Simulation summary

Calculations on HfZrTiS6 in Cm (+1.2% uniaxial strain along [010]) with r²SCAN+D3(BJ) yield a computed band gap of 0.72 eV.
With r²SCAN+SOC, we obtain for CsRbBr4 in C2/m an energy of mixing from CsBr2 and RbBr2 in the C2/m structure of 2.935 meV/atom.
Calculations on Al3PAs2 in I-4m2 with PBEsol yield a computed smallest direct gap of 1.707 eV.
Calculations on tetragonal gold(II) sulfate in #82 with r2SCAN (remark: doubtful) yield a lowest optical phonon at the zone centre (negative if imaginary) of 14.26 cm⁻¹.
With optB86b-vdW, we obtain for tetragonal Mg2CdZn2O5 in #119 a computed band gap of 1.14 eV.
With r2SCAN, we obtain for rhombohedral SrLaAsS in #160 (shear strain of +1.8% between the [11-20] and [0001] directions) a static permittivity of 19.8.
Calculations on hexagonal Zr3Rh2PdAl3 in #189 with LDA yield a volume of 16.7 Å³ per atom.
Calculations on cubic NbRhCo4 in #216 with r2SCAN yield an energy of formation of -0.17 eV per atom.
With HSE06, we obtain for triclinic ZnScInSSe3 in #1 a computed smallest direct gap of 3.247 eV.
Calculations on rhombohedral KTO in #148 with MACE-MPA-0 (machine-learned potential) yield an energy of formation of -2.80 eV per atom. Experiment gives KTaO3 (perovskite, Pm-3m) a formation enthalpy of -1408 kJ/mol (powder, calorimetry).
Calculations on cubic InAl3Sb4 in #215 with BLYP yield a volume of 33.4 Å³ per atom.
Calculations on orthorhombic Lu4Se3S3 in #26 with PBEsol yield a bulk modulus of 75 GPa.
Calculations on cubic KNaLiAlH6 in #216 with r²SCAN+D3(BJ)-ATM yield an energy of formation of -0.35 eV per atom.
With r2SCAN, we obtain for NaYSeTe in I212121 (+0.8% biaxial strain in the (001) plane) a longest distance from Te to its first shell of neighbours of 3.160 Å and a strain normal to the (001) plane of -1.780 %.
With HSE06, we obtain for monoclinic GePbSi2C3Sn in #8 a volume of 15.7 Å³ per atom.
Calculations on trigonal HfMo3S6Te2 in #156 with r²SCAN+D3(BJ) yield a bulk modulus of 51 GPa.